Calculated properties

SCAN predicts that smithsonite (CO3Zn) in R-3c has a volume of 9 Å³ per atom. As measured, it has a volume of 9.39 Å³/atom (diffraction).